According to QSGW, Hf2CN4 (P-3m1) has a calculated bandgap energy of 4.27 eV. At the vdW-DF2 level, AlInSbBi (Pmm2) shows a Hill-averaged shear modulus GH of 16.02 GPa, an aggregate Young's modulus Y (VRH) of 40.73 GPa, a Poisson's ratio (Voigt–Reuss–Hill average) of 0.271, a longitudinal wave speed cL in a polycrystal of 3.138 km s⁻¹, a polycrystalline transverse sound velocity of 1.759 km s⁻¹ and an elastic Debye temperature θD of 173.5 K. According to PET-OMAD-S (machine-learned potential), BaCu4As2 (Cmmm) (at 10 GPa) has a lowest optical phonon frequency at Γ (imaginary shown as negative) of 42.24 1/cm. According to DFT-r2SCAN, AgB2CuS4 (I-4) has an enthalpy of formation of -0.37 eV atom⁻¹. At the DD-RSH-CAM level, the lutetium tantalum oxide LuTaO4 (P2/c) (uniaxial strain ε = +0.8% along [010]) (remark: doubtful: the step to a band edge, which was taken from another method's bands, may not hold here) shows a calculated bandgap energy of 7.27 eV. According to DFT-PBEsol, NbVAl intermetallic (Imma) has a cell volume per atom of 15.2 A^3/atom. According to GFN1-xTB (tight binding), SiGe (Fmmm) has a lowest optical phonon frequency at Γ (imaginary shown as negative) of 86.24 1/cm. At the vdW-DF-cx level, CGe2 (I-4m2) shows a calculated bandgap energy of 0.00 eV. According to DFT-PBEsol, the tungsten aluminum boride W8AlB3 (P422) (remark: doubtful: the cell and its end members may not have kept one structure) has a mixing enthalpy with respect to I4/mcm W2B and I4/mcm W2Al of 44.26 meV atom⁻¹. According to PBEsol+DMFT, the molybdenum silicide MoSi (P4/nmm) (in the MoAl lattice) has a largest long-lived d-shell local moment in the paramagnetic state of 0.072 Bohr magnetons, a largest instantaneous d-shell magnetic moment of 1.746 Bohr magnetons and a quasi-particle mass in units of the bare band mass of 1.095. At the r2SCAN+rVV10 level, C54 TiSi2 (Fddd) (+1.6% biaxial strain in the (100) plane, other dimensions held) shows an average DOS within approximately ±0.2 eV of the Fermi level of 0.357 states/eV per atom, a strain-induced change in total energy of 8.212 meV atom⁻¹ and a mean in-plane stress (negative in compression) of 5.992 GPa. According to DFT-PBEsol, Ca3PbGa4O10 (P1) has a crystallographic density Dx of 5.694 g/cm3, an average nearest-neighbor distance of 1.986 Å, a lattice parameter a of 5.425 Å, a b-axis lattice constant of 5.623 Å, a lattice parameter c of 8.262 Å and an average distance d_avg from Ca to the 7 nearest atoms of 2.440 Å. At the DFT-PBEsol level, InCoCu2Sn8 intermetallic (I4/mmm) shows a calculated bandgap energy of 0.00 eV. At the PBEsol+DMFT level, Ag2RuBr6 (Fm-3m) (on the lattice of K2RuBr6) shows a calculated bandgap energy of 0.00 eV. According to r2SCAN+D3(BJ)-ATM, the potassium platinum telluride K2PtTe2 (Cmc2_1) has a lowest optical phonon frequency at Γ (imaginary shown as negative) of 13.51 1/cm, an average electronic part of the relative permittivity of 6.261 and a polarization-averaged long-wavelength refractive index of 2.502. Experiment gives Ag3In (Pm-3m) a volume of 17.79 Å³/atom (diffraction). According to r2SCAN+rVV10, Ag3In (I4/mmm) has a cell volume per atom of 18.0 A^3/atom. According to DFT-r2SCAN, Ti2Ga3N5 (Imm2) (on the lattice of Sc2Ga3N5) (remark: without LO-TO splitting) has an ω_max(Γ) of 610 1/cm. According to DFT-r2SCAN, Pb2Se3Sn4Te3 (C2/m) has a mixing enthalpy with respect to Immm PbSn2Te3 and Immm PbSn2Se3 of 15.42 meV atom⁻¹. At the DFT-r2SCAN level, AgCu3Al2 intermetallic (Cmmm) shows a crystallographic density Dx of 7.272 g/cm3, an average nearest-neighbor distance of 2.605 Å, a lattice parameter a of 3.833 Å, a b-axis lattice constant of 11.65 Å, a lattice parameter c of 3.605 Å and an average Ag-site bond length (12 nearest neighbors) of 2.688 Å. At the vdW-DF2 level, Ir5Pt intermetallic (Cmmm) shows a lowest optical phonon frequency at Γ (imaginary shown as negative) of 88.58 1/cm. According to DFT-r2SCAN, the scandium vanadium oxide ScVO4 (P2/c) has a shortest bond length from O to its first coordination sphere of 1.706 Å and a distance from O to its farthest first-shell neighbor of 1.861 Å. According to MACE-MPA-0 (machine-learned potential), S3SbY4 (Cmmm) has a lowest optical phonon frequency at Γ (imaginary shown as negative) of 75.24 1/cm. When NbCr2 (Fd-3m) is measured, the volume is 14.13 Å³/atom (diffraction). At the MS-B86bl level, C15 NbCr2 (Fd-3m) shows a cell volume per atom of 13.6 A^3/atom. At the PET-OMat-S (machine-learned potential) level, RhPtAs (F-43m) shows an enthalpy of formation of -0.29 eV atom⁻¹.